DFT results

[HSE06] pyrochlore indium digermanate: computed minimum direct band gap = 3.16 eV, computed band gap in the presence of spin-orbit coupling = 3.14 eV; vs experiment: In2Ge2O7 (C2/m): band gap 4.43 eV
[the study of a defect (r2SCAN, against HSE06's band edges)] La₂Sr₂O₅ (space group Cmce, #64), nickel interstitial (Niᵢ): defect formation energy (DFE) with EF at the center of the band gap, under defect-favoring growth conditions = 2.56 eV, interstitial formation energy at mid-gap (elemental reference) = 2.56 eV
[r2SCAN+U] Fe₇Si₄O₁₆ (space group P1̄, #2): bulk modulus B0 = 126 GPa
[RPBE] Co₃Fe₅(110) (space group Im3̄m, #229): RPBE-calculated oxygen adsorption energy ΔE_O* = -0.505 eV
[r2SCAN+DMFT at 600 K with a fixed double counting, paramagnetic] W3Mn3B4 (space group Amm2), double counting: fixed, kelvin: 600: band gap of the paramagnetic state from DMFT = 0.0 eV, largest instantaneous local magnetic moment along one axis from DMFT = 2.38 μB
[r2SCAN] LiRu2O6 (space group P42/mnm): cell volume per atom = 10.4 Å³/atom
[the study of adsorption in HSE06 (starting from r2SCAN's structures)] Gd5Y3O12 (space group C2/c), (111) surface, slab: large: E_ads of OH (HSE06) = 0.94 eV
[r2SCANh] Ba8CaSn7O16 (space group P1): cell volume per atom = 19.6 Å³/atom
[the study of a defect (r2SCAN+rVV10, against HSE06's band edges)] Cd3Te2S (space group P3m1), Cr on Cd's site: defect formation energy (DFE) with EF at the center of the band gap, under defect-favoring growth conditions = 1.14 eV, formation energy of the defect on its preferred site (Fermi level at midgap, most favourable chemical potentials) = 1.14 eV
[r2SCAN+rVV10] Cu₂PbO₂ (space group C2/c, #15): cell volume per atom = 14.7 Å³/atom; vs experiment: volume 15.08 Å³/atom (diffraction)
[r2SCAN] MgHfAu4 (space group C2/m): density ρ = 15.25 g/cm^3, decomposition energy (negative if stable) = -40 meV per atom, cohesion energy = 4.21 eV per atom, density of states at the Fermi level = 0.30 per eV per atom
[r2SCAN+U+rVV10] Mn₈SrBa₁₅I₄₈ (space group P1, #1): density ρ = 5.04 g/cm^3, decomposition energy (negative if stable) = 4 meV per atom
[r2SCAN] AlAu₂Pd₆ (space group C2/m, #12): cell volume per atom = 15.3 Å³/atom
[r2SCAN] In₅Co₂Ti₂Zr₂ (space group P2/m, #10): cell volume per atom = 19.1 Å³/atom
[r2SCAN+U] Zn2MnTa2O8 (space group C2/c): maximum local moment m_max = 4.24 μB, magnetization = 0.00 T, energy of the lowest non-ferromagnetic order relative to the ferromagnetic state = -5 meV per magnetic atom
[r2SCANh] chalcopyrite silver gallium ditelluride: computed minimum direct band gap = 1.29 eV, computed band gap in the presence of spin-orbit coupling = 1.09 eV, density ρ = 5.88 g/cm^3, decomposition energy (negative if stable) = -48 meV per atom; vs experiment: band gap 1.35 eV (chalcopyrite), band gap 1.32 eV (chalcopyrite, 300 K), density 6.05 g/cm³ (chalcopyrite, X-ray)
[r2SCAN+rVV10] Rh₄NaAs₁₂ (space group Im3̄, #204): formation enthalpy = -0.51 eV per atom
[HSE06] Sr₆N₃Cl₂F (space group P3̄m1, #164): magnetic moment = 0.00 μ_B/atom
[PBE0] Ca₇MgZr₈B₁₆O₄₈ (space group R3̄, #148): density ρ = 3.67 g/cm^3, decomposition energy (negative if stable) = 18 meV per atom
[r2SCAN] GaFeMn₄ (space group Cmmm, #65): maximum local moment m_max = 3.37 μB, magnetization = 0.00 T, unsigned degree of spin polarisation at EF = 0.00 %, energy of the lowest non-ferromagnetic order relative to the ferromagnetic state = -194 meV per magnetic atom
[LDA] AgCu₂La₂(061) (space group Cmmm, #65): work function φ = 3.35 eV
[r2SCAN] CaHfB₂O₆ (space group R3̄, #148): computed band-gap energy = 5.69 eV
[r2SCAN] AlCuFe (space group P4/nmm, #129): magnetic moment = 0.77 μ_B/atom
[r2SCAN] In3Ga5O12 (space group Ia-3d), (100) surface (remark: may be polar): E_surf = 1.63 J/m²
[a constant relaxation time in r2SCAN with spin-orbit coupling] HfGeTe3 (space group Pnma), temperature: 300, doping: 20: n-type Seebeck coefficient S (CRTA, n = 10²⁰ cm⁻³, T = 300 K) = -150 uV/K, Seebeck coefficient at 300 K and a hole concentration of 10²⁰ cm⁻³ in the constant relaxation time approximation = 149 uV/K
[r2SCAN] YSi₃ (space group I4/mmm, #139), iron interstitial (Feᵢ): Fe–host binding energy for a single guest atom = 0.56 eV, ΔV on adding one Fe atom = 5.7 Å³, change in total magnetic moment of the cell on adding one Fe atom = 0.00 μB
[r2SCAN] Al₄Cu₃(110) (space group Ia3̄d, #230): E_surf = 1.04 J/m²
[r2SCAN+rVV10] Ag2W2O7 (space group P-1): shear modulus G = 28 GPa, modulus of elasticity = 74 GPa
[r2SCAN+rVV10] β-gallium monosulfide (space group P6₃/mmc, #194): bulk modulus B0 = 36 GPa; vs experiment: bulk modulus 37 GPa
[r2SCAN] Cu₃Ni (space group Pm3̄m, #221), boron interstitial (Bᵢ): B–host binding energy for a single guest atom = -0.28 eV, ΔV on adding one B atom = 9.7 Å³, change in total magnetic moment of the cell on adding one B atom = 0.00 μB
[r2SCAN] InTi₂N MAX phase, dilute solid solution of zirconium: Zr solution enthalpy = -0.62 eV, zirconium solution energy E_sol at saturation = 0.31 eV, relaxation volume of the Zr solute = 6.5 Å³
[r2SCAN] Co3Ni9P4 (space group P1): magnetic moment = 0.00 μ_B/atom